Simulation summary

Within MACE-MPA-0 (machine-learned potential), intermetallic FeAgCu2 (I-4m2) is found to have a lowest optical phonon at the zone centre (negative if imaginary) of 113.5 cm⁻¹.
Au4Pb (I4/m) was studied in PET-OMAD-S (machine-learned potential), where its lowest optical phonon at the zone centre (negative if imaginary) equals 28.20 cm⁻¹.
Within PET-OMat-S (machine-learned potential), ordered Rb0.5K2.5P (P3m1) is found to have a lowest optical phonon at the zone centre (negative if imaginary) of 48.88 cm⁻¹.
ZrRhAu (I4mm) was studied in MACE-MPA-0 (machine-learned potential), where its lowest optical phonon at the zone centre (negative if imaginary) equals 95.88 cm⁻¹.
Within MACE-MPA-0 (machine-learned potential), Al4Ta3NbO16 (C2) is found to have a lowest optical phonon at the zone centre (negative if imaginary) of 94.60 cm⁻¹.
Hf2FeIr2CoGa2 (P-4m2) was studied in MACE-MPA-0 (machine-learned potential), where its lowest optical phonon at the zone centre (negative if imaginary) equals 84.88 cm⁻¹.
cesium thallium indium chloride (CsTlIn2Cl4) (P2/m) was studied in PBEsol, where its lowest optical phonon at the zone centre (negative if imaginary) equals -61.80 cm⁻¹, its mean electronic relative permittivity equals 4.238 and its long-wavelength refractive index (mean over directions) equals 2.059.
Within PBEsol, intermetallic FeCo3Ag (Cmcm) is found to have a lowest optical phonon at the zone centre (negative if imaginary) of 109.4 cm⁻¹.
Within PET-OMat-S (machine-learned potential), CoZrNi2Si4 (Pmm2) (remark: doubtful: it relaxed to a cell whose proportions differ from the given one's by over 8%) is found to have a lowest optical phonon at the zone centre (negative if imaginary) of 101.1 cm⁻¹.
Within PBEsol, intermetallic ZrBi (P213) is found to have a lowest optical phonon at the zone centre (negative if imaginary) of 72.39 cm⁻¹.
Within r2SCAN+D3(BJ), C5H7N3O3 (P21/c) (at 4 GPa) is found to have a lowest optical phonon at the zone centre (negative if imaginary) of 43.78 cm⁻¹.
Within SevenNet-l3i5 (machine-learned potential), intermetallic Pt2Pd3Ni3 (Pmmm) is found to have a lowest optical phonon at the zone centre (negative if imaginary) of 90.77 cm⁻¹.
Within r²SCAN, cadmium mercury zinc sulfide (Cd3Hg2ZnS6) (P3m1) is found to have a lowest optical phonon at the zone centre (negative if imaginary) of 20.62 cm⁻¹.
Within EAM (force field), intermetallic Mo15Co (Pm-3m) is found to have a lowest optical phonon at the zone centre (negative if imaginary) of 145.4 cm⁻¹.
AgAsF4 (Pmn21) was studied in PBEsol, where its lowest optical phonon at the zone centre (negative if imaginary) equals -210.0 cm⁻¹, its mean electronic relative permittivity equals 3.734 and its long-wavelength refractive index (mean over directions) equals 1.932.
Within LDA, wurtzite LiBr (P63mc) is found to have a lowest optical phonon at the zone centre (negative if imaginary) of 41.81 cm⁻¹, a mean electronic relative permittivity of 2.952, a long-wavelength refractive index (mean over directions) of 1.718 and a birefringence (extraordinary less ordinary index) of 0.013. In experiments on LiBr (Fm-3m), the electronic permittivity is 3.2 (square of refractive index). In experiments on LiBr (cubic, Fm-3m), the refractive index is 1.784 (at 589 nm).
GeHfNb2Si2Ti3 (Amm2) was studied in PET-MAD-S 1.6 (machine-learned potential), where its lowest optical phonon at the zone centre (negative if imaginary) equals 121.1 cm⁻¹.
calcium indium oxide (Ca3In2O6) (I4/mmm) was studied in vdW-DF3-opt1, where its lowest optical phonon at the zone centre (negative if imaginary) equals -158.4 cm⁻¹.
Within PET-OMat-S (machine-learned potential), intermetallic Fe4RhGa5 (P4/mmm) is found to have a lowest optical phonon at the zone centre (negative if imaginary) of 66.72 cm⁻¹.
Within PET-MAD-S 1.6 (machine-learned potential), K4Na2AsBi (P-6m2) is found to have a lowest optical phonon at the zone centre (negative if imaginary) of 43.73 cm⁻¹.
Within MACE-MPA-0 (machine-learned potential), hafnium iron silicide (Hf2FeSi) (I-4m2) is found to have a lowest optical phonon at the zone centre (negative if imaginary) of 72.39 cm⁻¹.
manganese iron magnesium nitride (MnFe2MgN) (P4/mmm) was studied in LDA (remark: doubtful), where its lowest optical phonon at the zone centre (negative if imaginary) equals 145.4 cm⁻¹.
Within PET-OMat-S (machine-learned potential), platinum tantalum oxide (PtTa2O6) (P42/mnm) is found to have a lowest optical phonon at the zone centre (negative if imaginary) of 54.84 cm⁻¹.
Within PET-MAD-S 1.6 (machine-learned potential), In2AlGa5P6Bi2 (Pm) is found to have a lowest optical phonon at the zone centre (negative if imaginary) of 30.08 cm⁻¹.
intermetallic Ca2PtNi3 (R-3m) was studied in MACE-MPA-0 (machine-learned potential), where its lowest optical phonon at the zone centre (negative if imaginary) equals 102.0 cm⁻¹.
Within GFN1-xTB (tight binding), In2PAs (P-4m2) is found to have a lowest optical phonon at the zone centre (negative if imaginary) of 33.28 cm⁻¹.
alpha-cristobalite O2Si (P41212) was studied in PBEsol, where its lowest optical phonon at the zone centre (negative if imaginary) equals 45.43 cm⁻¹, its mean electronic relative permittivity equals 2.253, its long-wavelength refractive index (mean over directions) equals 1.501 and its birefringence (extraordinary less ordinary index) equals -0.004. In experiments on it, the electronic permittivity is 2.211 (in the basal plane), the refractive index is 1.49 (cristobalite, at 589 nm, single listed index) and the size of the birefringence is 0.003 (β-cristobalite (low), at 589 nm).
Within PET-OMat-S (machine-learned potential), NiPdSn2 (P21/m) is found to have a lowest optical phonon at the zone centre (negative if imaginary) of 55.06 cm⁻¹.
Within PBEsol, Sb2SeTe2 (Immm) is found to have a lowest optical phonon at the zone centre (negative if imaginary) of 30.30 cm⁻¹, a reflectance at 589 nm of 68.88 %, an extinction coefficient at 589 nm of 5.017, a refractive index at 193 nm of 1.462 and an extinction coefficient at 193 nm of 1.538.
Al3B3P4As2 (P3m1) was studied in HSE06, where its lowest optical phonon at the zone centre (negative if imaginary) equals 61.68 cm⁻¹.
intermetallic PtAgSn6 (R-3) was studied in PET-OMat-S (machine-learned potential), where its lowest optical phonon at the zone centre (negative if imaginary) equals 39.37 cm⁻¹.
Within MACE-MPA-0 (machine-learned potential), B2O6PbZr (R-3) is found to have a lowest optical phonon at the zone centre (negative if imaginary) of 68.68 cm⁻¹.